Calculations on a neutral O interstitial in trigonal Te (P3121) (27-atom cell) with PBEsol yield a greatest distance moved by any host atom of 0.415 Å. With r2SCAN, we obtain for N substituting for S in ScTlS2 (P63/mmc) (1 in 16) a cell length a of 3.772 Å, a lattice parameter c of 14.75 Å, an average distance from the dopant site to its 3 nearest neighbors of 2.086 Å and a volumetric strain based on volume per atom of -2.310 %. Calculations on Al on the Co site (site 4 of 4) in Ti-Ta-Co compound Ti2TaCo9 (P4/mmm) (Al doping level: 11.1%) with PBE yield a density of electronic states g(E) within roughly 0.4 eV on either side of the Fermi level of 1.006 states/eV per atom. With PBEsol+D3(BJ), we obtain for I on the Se site in ordered InSe0.5S0.5 (R3m) (1 out of 7) (remark: doubtful: it includes the strain energy of another functional's geometry) a substitution energy of 0.51 eV. Calculations on the (11-20) face of BaHfSbBi (R3m) (8.8 Å thin film) with optB88-vdW yield an E_vac − E_VBM of 3.72 eV. Calculations on ordered AlAs0.5Sb0.5 (R3m) with PBEsol yield a computed bandgap of 0.34 eV. With PBE, we obtain for the (11-20) face of InGaPSb (R3m) (8.6 Å thin film) an electron affinity (EA) of 3.95 eV. Calculations on the (0001) face of platinum silicide Pt2Si3 (P63/mmc) (18.0 Å thin film) with PBEsol yield a density of electronic states g(E) within roughly 0.2 eV on either side of the Fermi level of 0.305 states/eV per atom. With LDA, we obtain for the (101) surface of bct C (I4/mmm) (10.8 Å film, hydrogen-capped) a distance between the slab's top and bottom atomic planes, not counting H of 9.358 Å and a shortest distance between non-H atoms of 1.497 Å. Calculations on a neutral O vacancy (next to 2 Nb) in TaNbO5 (Pm) (28-atom cell, from the pure elements) with optB88-vdW (remark: doubtful: it includes the strain energy of another functional's geometry) yield a formation energy of 5.04 eV. Calculations on the (11-20) face of Pd-Ni compound PdNi (P-6m2) (4.1 Å thin film) with PBE yield a computed bandgap of 0.00 eV. With PBEsol, we obtain for Sn on the Ga site in gallium aluminum oxide GaAlO3 (R-3) (1 out of 8) a cell length a of 4.937 Å, a lattice parameter c of 13.37 Å, an average distance from the dopant site to its 6 nearest neighbors of 2.172 Å and a volumetric strain based on volume per atom of 2.935 %. With HSE06@PBE, we obtain for the (10-10) face of wurtzite zinc telluride (3.7 Å thin film) a computed lowest direct band-gap energy E_dir of 3.056 eV. In experiments on ZnTe (P63mc), the band gap is 2.3 eV (nanostructure, micro-photoluminescence of single nanowires at room temperature). With r2SCAN, we obtain for the (100) face of thorium copper germanide ThCu2Ge2 (I4/mmm) (8.3 Å thin film) a density of electronic states g(E) within roughly 0.2 eV on either side of the Fermi level of 0.455 states/eV per atom. With PBE, we obtain for ordered W0.5Mo0.5Si2 (Cmmm) a formation energy of -0.42 eV/atom. Calculations on the (010) face of nickel monosilicide (Pmmn) (9.8 Å thin film) with vdW-DF2 yield an electron work function of 4.86 eV. In the lab, NiSi (Pnma) shows a work function of 4.84 eV (approximate value).